DFT results

CoFe (R-3m) by PBE -> DOS within ~0.2 eV of EF 1.291 states/eV per atom, mean carrier speed at the Fermi energy 2.754 10⁵ m/s, spin polarization near the Fermi level -24.86 %, largest local spin magnetic moment μ_spin 2.319 μ_B; vs measured: CoFe (CuZn type, Pm-3m): ordered moment 3 μB (for Fe, ordered state)
trigonal Bi6TeSe5 (P3m1), (0001) in-plane biaxial strain of +2% by PBE+D3(BJ) -> strain energy per atom 5.346 meV per atom, mean biaxial stress (tension positive) 1.421 GPa
monoclinic SiGe5N8 (Pm), (001)-plane biaxial strain: +1.5%, cell clamped out of plane by HSE06@PBE -> calculated Eg 3.8 eV
monoclinic Li2SO4 by r2SCAN -> a 8.446 Å, lattice parameter b 4.945 Å, c 8.213 Å, crystallographic density Dx 2.235 g/cm³, nearest-neighbor distance averaged over all atoms 1.604 Å, lattice angle β of the conventional cell 107.7 °; vs measured: a = 8.474 Å (diffraction, on the paper's own axes), density 2.21 g/cm³ (288 K)
monoclinic RuNiGeSi (P21/m) by PET-OMat-S (machine-learned potential) (remark: without LO-TO splitting) -> highest phonon wavenumber at q = 0 (without LO–TO splitting) 404 cm^-1
monoclinic Fe2Ta4S5Se5 (Cm), ferromagnetic by r2SCAN+rVV10 (remark: doubtful: it includes the strain energy of another functional's geometry) -> heat of formation -0.9 eV atom⁻¹
orthorhombic Cd4ZnTe5 (Imm2), (001)-plane biaxial strain: -3%, cell clamped out of plane by vdW-DF-C09 -> strain energy per atom 19.05 meV per atom, mean biaxial stress (tension positive) -3.179 GPa
orthorhombic LiHS (Ama2), under +4.5% shear between [001] and [010] by PBEsol -> lowest optical phonon frequency at Γ (imaginary shown as negative) -39.68 cm^-1, average ε∞ 3.284, direction-averaged n(0) 1.812